Simulation summary

LaYTa2O8 (space group C2) (-2.4% biaxial strain in the (100) plane) was studied in SevenNet-l3i5 (machine-learned potential), where its energy relative to the unstrained cell equals 11.85 meV/atom and its mean in-plane stress, positive in tension equals -6.176 GPa.

Measurements on SrHfO3 (cubic perovskite, Pm-3m) find a band gap of 6.1 eV. Within HSE06@PBE, tetragonal perovskite strontium hafnate is found to have a computed band gap of 5.84 eV.

Within DFT-PBEsol, CaCdSn2 (space group Amm2) is found to have a volume of 27.3 Å³/atom.

Mg5ZnSe6 (space group Cmmm) was studied in DFT-PBEsol, where its volume equals 19.9 Å³/atom.

Within PBE+U, TaIr<sub>2</sub>RuO<sub>8</sub> (space group Cmm2) is found to have a density of states within about 0.4 eV of the Fermi level of 0.419 states/eV per atom, a spin polarisation near the Fermi level of -4.75 % and a largest spin moment on one atom of 0.616 μB.

BiRbO<sub>2</sub> (space group R-3m) was studied in MACE-MPA-0 (machine-learned potential), where its elastic constant C44 equals 29.22 GPa, its Poisson's ratio (Hill average) equals 0.274, its longitudinal speed of sound in a polycrystal equals 3.967 km/s, its transverse speed of sound in a polycrystal equals 2.214 km/s and its elastic Debye temperature equals 273.6 K.

Within DFT-r2SCAN, GaIn<sub>2</sub>P<sub>3</sub> (space group P3m1) is found to have a density of 4.540 g/cm³, a mean distance to the nearest neighbour of 2.456 Å, a lattice constant a of 4.069 Å, a lattice constant c of 10.01 Å and a mean distance from the P site to its 4 nearest neighbours of 2.496 Å.

When unstrained AlN (P63mc) is measured, the band gap is 6.1 eV. Within HSEsol, w-aluminum nitride (-2.4% biaxial strain in the (10-10) plane, other dimensions held) is found to have a computed smallest direct gap of 5.701 eV.

A sheet of AlSe was studied in HSE06@PBE, where its ionization potential equals 5.52 eV.

Within DFT-r2SCAN, Ta<sub>2</sub>NbC<sub>3</sub> (space group P-3m1) is found to have a density of 12.14 g/cm³, a mean distance to the nearest neighbour of 2.229 Å, a lattice constant a of 3.160 Å, a lattice constant c of 15.52 Å and a mean distance from the Nb site to its 6 nearest neighbours of 2.250 Å.

GeSi<sub>3</sub>C<sub>6</sub> (space group R3m) was studied in DFT (LDA), where its volume equals 9.6 Å³/atom.

Within DFT-r2SCAN, Ge<sub>2</sub>Si (space group I-4m2) (-1% biaxial strain in the (110) plane) is found to have a volume of 21.5 Å³/atom.

Experiment gives Sn2OF2 (C2/m) a volume of 18.87 Å³/atom (diffraction). Sn<sub>2</sub>OF<sub>2</sub> (space group C2/m) was studied in rev-vdW-DF2, where its volume equals 18.7 Å³/atom.

Within DFT (LDA), NiFe (space group Pm-3m) (remark: doubtful: it includes the strain energy of another functional's geometry) is found to have an energy relative to the CuPt type structure of 127.8 meV/atom.

Co<sub>4</sub>LaB<sub>4</sub> (space group P4<sub>2</sub>/n) was studied in DFT-PBE, where its largest spin moment on one atom equals 0.000 μB.

OsTcO6 (space group P4/mmm) (at 16 GPa) was studied in RPBE, where its density of states within about 0.2 eV of the Fermi level equals 0.280 states/eV per atom.

NiCo<sub>2</sub>Cu<sub>3</sub> (space group P4/mmm) was studied in SevenNet-l3i5 (machine-learned potential), where its shear modulus (Hill average) equals 63.95 GPa, its Young's modulus (Hill average) equals 171.4 GPa, its elastic constant C11 equals 295.2 GPa, its elastic constant C12 equals 95.17 GPa, its elastic constant C13 equals 156.8 GPa and its elastic constant C33 equals 203.7 GPa.

NbTaO<sub>5</sub> (space group P2<sub>1</sub>/m) (+1.6% biaxial strain in the (001) plane) was studied in HSE06@PBE, where its computed smallest direct gap equals 4.929 eV.

Cd2Sn2S3Se (space group Pm) was studied in MACE-MPA-0 (machine-learned potential), where its volume equals 23.7 Å³/atom.

nickel dioxide (space group Fd-3m) (-1% biaxial strain in the (001) plane) was studied in MACE-MPA-0 (machine-learned potential), where its energy relative to the unstrained cell equals 1.387 meV/atom and its mean in-plane stress, positive in tension equals -2.154 GPa.

Within PET-OMat-S (machine-learned potential), Ni<sub>2</sub>Pt<sub>2</sub>Fe<sub>3</sub>Mn (space group Pmmm) (remark: without LO-TO splitting) is found to have a highest zone-center phonon of 259 cm-1.

Hf2ZrTiSi4 (space group Pm) (-0.75% biaxial strain in the (100) plane) was studied in DFT-PBEsol, where its volume equals 16.2 Å³/atom.

TaSiCSn (space group P3m1) was studied in rev-vdW-DF2, where its formation energy equals 0.49 eV/atom.

Within DFT-PBEsol, BiScO<sub>3</sub> (space group Cc) (-1.2% biaxial strain in the (100) plane) is found to have a longest distance from O to its first shell of neighbours of 2.438 Å and a strain normal to the (100) plane of 0.784 %.

Within DFT (LDA), boron subphosphide (space group R-3m) is found to have a computed smallest direct gap of 2.457 eV.

Sn<sub>4</sub>Mn<sub>4</sub>Ho<sub>3</sub> (space group Immm) was studied in DFT-PBE, where its lattice constant a equals 3.642 Å, its lattice constant b equals 4.580 Å and its lattice constant c equals 28.88 Å.

AlSi<sub>2</sub>TaO<sub>8</sub> (space group I-4m2) (on the lattice of ScSi2TaO8) was studied in DFT-PBE, where its mean distance to the nearest neighbour equals 1.732 Å and its mean distance from the Al site to its 8 nearest neighbours equals 2.175 Å.

Within PBE+U, Mn<sub>9</sub>Zn<sub>2</sub>CuO<sub>16</sub> (space group C2) is found to have a volume of 11.4 Å³/atom.

Cd<sub>2</sub>SeTe (space group R3m) was studied in DFT-PBE, where its volume equals 32.9 Å³/atom.

Within DFT-PBEsol, NbZrGeSi (space group R3m) is found to have a density of states within about 0.2 eV of the Fermi level of 0.585 states/eV per atom and a mean Fermi velocity of 3.634 10⁵ m/s.

Within DFT-PBE, ScNbVMo (space group Pm) (+2.25% uniaxial strain along [100]) is found to have a density of states within about 0.2 eV of the Fermi level of 1.316 states/eV per atom, a mean Fermi velocity of 2.752 10⁵ m/s, an energy relative to the unstrained cell of 2.089 meV/atom and a uniaxial stress, positive in tension of 1.437 GPa.

Within DFT-PBE, SnAlZn<sub>3</sub>Pt<sub>3</sub> (space group Amm2) is found to have a volume of 16.0 Å³/atom.